Calculated properties

Mn2FeSn (F-43m) by PBEsol+SOC -> total magnetic moment per atom 1.99 μ_B/atom; vs expt.: Mn2FeSn (alloy, P63/mmc): saturation moment per atom 1.045 μB (5 K, neutron powder diffraction)
orthorhombic Pd₂Pt₈WCr (Fmmm) by DFT-r2SCAN -> total magnetic moment per atom 0.19 μ_B/atom
xenotime-type GdAsO₄, +2.25% shear strain between [110] and [001] by DFT-PBEsol -> total magnetic moment per atom 1.17 μ_B/atom
tetragonal NiFeSi₂ (P4/mmm) by BLYP -> total magnetic moment per atom 0.27 μ_B/atom
rhombohedral Mn₃Hg₂S₂Te₃ (R3m), on the lattice of Hg2Zn3S2Te3 by DFT (LDA) -> total magnetic moment per atom 1.47 μ_B/atom
CoIr2 (P-3m1) by optB86b-vdW -> total magnetic moment per atom 0.51 μ_B/atom
tetragonal AlCu₂Ni (P4/mmm), on the lattice of TiCu2Al by DFT-r2SCAN -> total magnetic moment per atom 0.00 μ_B/atom
tetragonal Al₄Co₅Ge (P4/mmm) by DFT (LDA) -> total magnetic moment per atom 0.12 μ_B/atom
ilmenite-type MnNaCl₃, +3% biaxial strain in the (11-20) plane by DFT (LDA) -> total magnetic moment per atom 1.00 μ_B/atom
tetragonal GaMnGe (P4/nmm), -3.6% biaxial strain in the (100) plane by r2SCAN+SOC -> total magnetic moment per atom 0.94 μ_B/atom; vs expt.: unstrained GaMnGe (Cu2Sb type, P4/nmm): saturation moment per atom 0.553 μB
TiFePt2 (Fmmm) by BEEF-vdW -> total magnetic moment per atom 0.61 μ_B/atom
tetragonal Ni₇Ag (P4/mmm) by rVV10+SOC -> total magnetic moment per atom 0.50 μ_B/atom
trigonal Re₂NiO₈ (P3̄m1) by r2SCAN+rVV10 -> total magnetic moment per atom 0.18 μ_B/atom
orthorhombic VCs₂I₃F (Immm) by HSEsol -> total magnetic moment per atom 0.43 μ_B/atom
orthorhombic CuSiSO₂ (Pmc2₁), at 1 GPa by PBEsol+D3 (remark: doubtful: the run may have ended in a false, metastable or unconverged electronic or spin state) -> total magnetic moment per atom 0.00 μ_B/atom
CoPdCu2N (P4/mmm), -4.5% biaxial strain in the (001) plane by DFT-PBEsol -> total magnetic moment per atom 0.30 μ_B/atom